Simulation summary

formula, symmetry, case, experimental value, method, remark, computed band gap [eV]
MgHgS2, "R3m, No. 160", -1.6% [11-20] uniaxial strain, -, GGA-PBE, -, 0.9
Cd3ZnS2Se2, "Cm, No. 8", -, -, DFT-LDA, -, 0.6
hexagonal Ag2O, "P-3m1, No. 164", +1% [11-20] uniaxial strain, unstrained Ag2O (Pn-3m): band gap = 1.46 eV, GGA-PBE, -, 0.0
α-quartz-type BeF2, -, -, -, revPBE, -, 8.8
trirutile MgTa2O6, -, -, "optical gap = 4.28 eV (at an unstated temperature, from the absorption edge in transmission, on a single crystal)", GGA-PBE, -, 2.9
InGa3N4, Pm, -, "In0.25Ga0.75N (alloy, wurtzite, P63mc): band gap = 2.71 eV (film, spectroscopic ellipsometry)", PBE+D3(BJ), -, 0.8
K2TaNbO6, "R3m, No. 160", -, KTa0.5Nb0.5O3 (alloy): band gap = 3.6 eV, GW (G₀W₀@PBE), -, 3.5
Ba2ScTaO6, "Pmm2, No. 25", -, "Ba2ScTaO6 (Fm-3m): band gap = 4.66 eV (powder, diffuse reflectance)", GW (G₀W₀@PBE), -, 2.9
W2SSe3, "P3m1, No. 156", "(0001) biaxial strain, ε∥ = +1.5%, ε⊥ = 0", -, GW (G₀W₀@PBE), doubtful, 1.3
ScSbSe2Te, "R3m, No. 160", -, -, GW (G₀W₀@PBE), -, 0.8
BaSrHf2O6, P4/mmm, -, -, HSE06 hybrid DFT, -, 5.2
InAlP2, "P-4m2, No. 115", -, "Al0.5In0.5P (alloy, F-43m): smallest direct gap = 2.69 eV (film, 5 K)", HSE06@PBE, -, 2.3